SrZnBiH [P3m1] by PET-OMat-S (machine-learned potential) → shear modulus (VRH average) 23.56 GPa, Hill Young's modulus EH 58.71 GPa, elastic constant C11 84.98 GPa, elastic constant C12 29.50 GPa, elastic constant C13 19.69 GPa, elastic constant C33 52.07 GPa
HgAs₂ [P3̄m1, trigonal] by PET-OMAD-S+D3(BJ) (machine-learned potential) → shear modulus (VRH average) 17.22 GPa, Hill Young's modulus EH 46.22 GPa, elastic constant C11 92.69 GPa, elastic constant C12 36.40 GPa, elastic constant C13 40.74 GPa, elastic constant C33 46.81 GPa
PtZr₄Si [P4/mcc, tetragonal] by PET-MAD-S 1.6 (machine-learned potential) → shear modulus (VRH average) 54.38 GPa, Hill Young's modulus EH 141.1 GPa, elastic constant C11 186.0 GPa, elastic constant C12 92.72 GPa, elastic constant C13 69.78 GPa, elastic constant C33 209.2 GPa
InLi₂RbCl₆ [R3̄, rhombohedral] by PET-OMAD-S+D3(BJ) (machine-learned potential) → shear modulus (VRH average) 9.72 GPa, Hill Young's modulus EH 24.89 GPa, elastic constant C11 40.51 GPa, elastic constant C12 13.20 GPa, elastic constant C13 9.47 GPa, elastic constant C33 28.50 GPa
CoAg2Cu2 [I4/mmm] by MACE-MPA-0 (machine-learned potential) → shear modulus (VRH average) 37.43 GPa, Hill Young's modulus EH 100.8 GPa, elastic constant C11 168.7 GPa, elastic constant C12 62.76 GPa, elastic constant C13 100.4 GPa, elastic constant C33 120.9 GPa
Zn₂CdS₂Te [Imm2, orthorhombic] by MACE-MPA-0 (machine-learned potential) → shear modulus (VRH average) 20.66 GPa, Hill Young's modulus EH 54.68 GPa, polycrystalline Poisson's ratio ν (Hill average) 0.323
ZnPd₃Sr₂Si₄ [P4̄m2, tetragonal] by PET-OMat-S (machine-learned potential) → shear modulus (VRH average) 35.77 GPa, Hill Young's modulus EH 94.36 GPa, elastic constant C11 135.0 GPa, elastic constant C12 48.54 GPa, elastic constant C13 70.05 GPa, elastic constant C33 139.2 GPa
HfZrTi6Pd8In4Sb4 [C2] by MACE-MPA-0+D3(BJ) (machine-learned potential) → shear modulus (VRH average) 37.84 GPa, Hill Young's modulus EH 102.7 GPa, max. Γ phonon freq. (computed cell) 235.3 cm⁻¹, excess enthalpy over a mechanical mixture of C2 ZrTi₃Pd₄In₂Sb₂ and C2 HfTi₃Pd₄In₂Sb₂ -0.047 meV per atom, polycrystalline Poisson's ratio ν (Hill average) 0.356, longitudinal wave velocity of the polycrystalline aggregate 4.512 km/s
Al₅Ni₃PtRu [P4mm, tetragonal] by PET-OMat-S (machine-learned potential) → shear modulus (VRH average) 71.93 GPa, Hill Young's modulus EH 189.0 GPa, elastic constant C11 215.7 GPa, elastic constant C12 141.1 GPa, elastic constant C13 142.8 GPa, elastic constant C33 237.7 GPa
CdZnHgSSe₂ [P1, triclinic] by PBEsol (remark: doubtful: it relaxed to a cell whose proportions differ from the given one's by over 8%) → shear modulus (VRH average) 19.33 GPa, Hill Young's modulus EH 52.25 GPa, excess enthalpy over a mechanical mixture of Cm HgZn₂SSe₂ and Cm HgCd₂SSe₂ 0.479 meV per atom, polycrystalline Poisson's ratio ν (Hill average) 0.352, longitudinal wave velocity of the polycrystalline aggregate 3.673 km/s, isotropic aggregate VS 1.756 km/s
GaInSSe [Cm, monoclinic] by PET-OMat-S+D3(BJ) (machine-learned potential) → shear modulus (VRH average) 16.13 GPa, Hill Young's modulus EH 40.77 GPa, polycrystalline Poisson's ratio ν (Hill average) 0.264
GaNi₂AgF₈ [Cmmm, orthorhombic] by SevenNet-0 (machine-learned potential) → shear modulus (VRH average) 25.53 GPa, Hill Young's modulus EH 70.01 GPa, polycrystalline Poisson's ratio ν (Hill average) 0.371, longitudinal wave velocity of the polycrystalline aggregate 5.048 km/s, isotropic aggregate VS 2.285 km/s, θD from elastic constants 329.2 K
GaAl₃As₃Bi [R3m, rhombohedral] by GFN1-xTB (tight binding) → shear modulus (VRH average) 18.06 GPa, Hill Young's modulus EH 48.27 GPa, elastic constant C11 77.92 GPa, elastic constant C12 40.61 GPa, elastic constant C13 33.82 GPa, elastic constant C33 71.62 GPa
alpha-quartz SiO2 [P3221] by MACE-MPA-0 (machine-learned potential) → shear modulus (VRH average) 42.38 GPa, Hill Young's modulus EH 90.42 GPa, elastic constant C11 85.88 GPa, elastic constant C12 1.11 GPa, elastic constant C13 11.91 GPa, elastic constant C33 92.83 GPa; vs experimental value: shear modulus = 44.1 GPa (single crystal, Hill average of measured single-crystal constants), Young's modulus = 75.8 GPa (quartz, single crystal, whisker, 2-10 micron), C11 = 86.74 GPa (alpha quartz, single crystal), C12 = 6.7 GPa (α-quartz, single crystal, approximately constant field), C13 = 11.91 GPa (quartz, trigonal, single crystal, 298 K), C33 = 105.75 GPa (α-quartz, single crystal, 293 K, ultrasonic)
CuBa₂AsO [P2₁/m, monoclinic] by MACE-MPA-0 (machine-learned potential) → shear modulus (VRH average) 27.22 GPa, Hill Young's modulus EH 68.70 GPa, polycrystalline Poisson's ratio ν (Hill average) 0.262, longitudinal wave velocity of the polycrystalline aggregate 3.825 km/s, isotropic aggregate VS 2.172 km/s, θD from elastic constants 246.9 K
CrTaN [P31m, trigonal] by SevenNet-0 (machine-learned potential) → shear modulus (VRH average) 71.82 GPa, Hill Young's modulus EH 198.0 GPa, elastic constant C11 365.9 GPa, elastic constant C12 239.7 GPa, elastic constant C13 221.1 GPa, elastic constant C33 354.4 GPa